Computed values

tetragonal WO₃ (P-42₁m), biaxially strained by -1.5% in the (001) plane
functional: r2SCAN
lowest optical-branch frequency at the BZ center (negative for an imaginary mode): -103.4 cm^-1

orthorhombic CsH₂I (Pmmn), biaxially strained by +1.6% in the (001) plane
functional: r2SCAN
remark: without LO-TO splitting
highest-frequency Γ mode without LO–TO splitting: 4343 cm^-1

zincblende CdTe, under uniaxial strain of -0.5% in the [111] direction
functional: Stillinger-Weber (force field)
energy relative to the unstrained structure: 0.158 meV per atom
uniaxial stress (tension positive): -0.298 GPa

zincblende MgTe, under uniaxial strain of +1.6% in the [001] direction
functional: PET-OMat-S (machine-learned potential)
volume: 34.6 A^3/atom
measured: unstrained MgTe (P63mc): volume 33.00 Å³/atom (diffraction)